Formula	Space group	System	Functional	Result	lab value
filled skutterudite LaFe4P12	-	-	PBE	lattice parameter a 7.823 Å	a = 7.832 Å (powder)
α-NaHg	-	-	PBE	lattice parameter a 7.363 Å; lattice parameter b 10.85 Å; lattice parameter c 5.336 Å; crystal density 6.970 g/cc; mean NN distance 3.167 Å; shortest interatomic distance d_min 3.137 Å	a = 7.19, b = 10.79, c = 5.21 Å (diffraction, on the paper's own axes)
B2 NiGa	Pm-3m	Si substituting for Ga, 1 in 16	PBE	lattice parameter a 2.913 Å; average nearest-neighbor distance at the 8-coordinate dopant site 2.424 Å; ΔV_atom/V_atom -0.547 %	-
ordered In0.5Ga0.5S	P-3m1	-	PBE+D3(BJ)	lattice parameter a 3.723 Å; lattice parameter c 15.87 Å; crystal density 4.334 g/cc; mean NN distance 2.442 Å; average interlayer spacing 7.936 Å	-
TaSnSe4	P2/m	-	PBE+D3(BJ)	lattice parameter a 5.901 Å; lattice parameter b 3.630 Å; lattice parameter c 6.770 Å	-
Ga4Al2P3As3	P3m1	-	r2SCAN	lattice parameter a 3.923 Å; lattice parameter c 19.41 Å	-
Ti3SiO8	P-4m2	hydrogen incorporated on the oxygen sublattice (HO) (next to 2 Ti), 1/16 substitution	PBEsol	lattice parameter a 5.726 Å; lattice parameter c 8.141 Å; average nearest-neighbor distance at the 2-coordinate dopant site 1.779 Å; ΔV_atom/V_atom -0.394 %	-
In5GaSb6	Pm	-	PBEsol	lattice parameter a 7.882 Å; lattice parameter b 4.583 Å; lattice parameter c 11.18 Å; conventional-cell β 90.12 degrees	-
YSc4InN6	C2	sulfur incorporated on the nitrogen sublattice (SN) (site 2 of 3), 1/18 substitution	PBE	lattice parameter a 5.712 Å; lattice parameter b 9.874 Å; lattice parameter c 5.720 Å; average nearest-neighbor distance at the 6-coordinate dopant site 2.508 Å; ΔV_atom/V_atom 2.896 %	-
ordered In0.125Al0.875N	P3m1	carbon incorporated on the nitrogen sublattice (CN) (site 5 of 8), x_C = 3.12%	PBEsol	lattice parameter a 3.159 Å; lattice parameter c 20.48 Å; average nearest-neighbor distance at the 3-coordinate dopant site 1.939 Å; ΔV_atom/V_atom 0.161 %	-
ordered Cd0.5Zn0.5O	R3m	gallium incorporated on the cadmium sublattice (GaCd), 1/7 substitution	PBEsol	lattice parameter a 3.351 Å; lattice parameter c 16.70 Å; average nearest-neighbor distance at the 4-coordinate dopant site 1.870 Å; ΔV_atom/V_atom -1.887 %	-
Ti2CuAl	Cmmm	-	PBEsol	lattice parameter a 5.323 Å; lattice parameter b 7.720 Å; lattice parameter c 2.864 Å	-
CdSnGe2O7	C2	-	r2SCAN	lattice parameter a 6.911 Å; lattice parameter b 8.670 Å; lattice parameter c 4.867 Å; crystal density 5.689 g/cc; mean NN distance 1.817 Å; conventional-cell β 102.1 degrees	-
LuScTa2O8	P2	molybdenum incorporated on the tantalum sublattice (MoTa) (site 1 of 2), 1/4 substitution	PBE	lattice parameter a 4.905 Å; lattice parameter b 5.734 Å; lattice parameter c 5.170 Å; average nearest-neighbor distance at the 6-coordinate dopant site 2.001 Å; ΔV_atom/V_atom -0.513 %	-
Cu2O	P4_2/nnm	with +1.2% equibiaxial strain applied parallel to (001)	PBEsol	lattice parameter a 4.276 Å; lattice parameter c 4.130 Å	-
ZrSn3O8	Immm	-	r2SCAN	lattice parameter a 6.448 Å; lattice parameter b 6.766 Å; lattice parameter c 6.802 Å	-